DFT results

Crystal & Space group & System & Method & Result & experiment \\
\hline
Pb2Na5O6 & P-31m & - & SevenNet-0 (machine-learned potential) & second-order elastic constant C11 112.2 GPa; second-order elastic constant C12 59.18 GPa; second-order elastic constant C13 29.97 GPa; second-order elastic constant C33 141.5 GPa; second-order elastic constant C44 -9.62 GPa & - \\
Re2O4Cl5 & P1 & - & PBEsol & theoretical VBM–CBM gap 0.58 eV & - \\
TaHf2TiO8 & P2 & - & MACE-MPA-0 (machine-learned potential) & Voigt–Reuss–Hill shear modulus 41.66 GPa; aggregate Young's modulus Y (VRH) 115.1 GPa; Voigt-Reuss-Hill Poisson ratio ν_VRH 0.381; longitudinal sound speed in the polycrystalline material 5.420 km s⁻¹; S-wave velocity of the polycrystalline material 2.377 km s⁻¹; Debye temperature ΘD from the average sound velocity 336.4 K & - \\
LaLuO3 & P3m1 & +2% uniaxial strain along [0001], other dimensions held & PBEsol & strain energy 2.320 meV/atom; uniaxial normal stress (compression negative) 2.928 GPa & - \\
hafnium carbide & P6_3/mmc & - & PBE & density 11.92 g/cm³; ⟨dNN⟩ 2.371 angstrom; lattice parameter along the a axis 3.263 angstrom; unit-cell parameter c 5.759 angstrom; mean C-site bond distance (CN = 6) 2.371 angstrom & HfC (rock salt, Fm-3m): density 12.67 g/cm³ (theoretical density) \\
Ca2N & R-3m & at 1.5 GPa & PBE & volume change -4.183 % & - \\
Ga4ZnCdO8 & F-43m & +2.4% uniaxial strain parallel to [110] & GFN1-xTB (tight binding) & strain energy 1.731 meV/atom; uniaxial normal stress (compression negative) 1.897 GPa & - \\
NbMg14Na & P-6m2 & (11-20) plane strained biaxially by +3%, remaining dimensions unchanged & PBEsol & electronic density of states near the Fermi level (within about 0.4 eV) 0.570 states/eV per atom; half-trace of the in-plane stress tensor (compression negative) 2.386 GPa & - \\
SnPbK2Cl6 & P4/mmm & - & r2SCAN & atomic volume 34.9 Å^3/atom & - \\
Rh2ZnGe3 & Fmm2 & on the lattice of Rh2CdGe3 & PBE & electronic density of states near the Fermi level (within about 0.2 eV) 0.476 states/eV per atom & - \\
Sn4Ni3 & C2/m & (010) biaxial strain, ε = +1.6% & PBE & atomic volume 19.1 Å^3/atom & unstrained Sn4Ni3 (C2/m): volume 17.86 Å³/atom (diffraction) \\
WO3 & P4/nmm & - & PBE & S-wave velocity of the polycrystalline material 3.657 km s⁻¹; Debye temperature ΘD from the average sound velocity 497.6 K & WO3 (phase not stated): Debye temperature 380 K (1 to 55 K, calorimetric, heat capacity) \\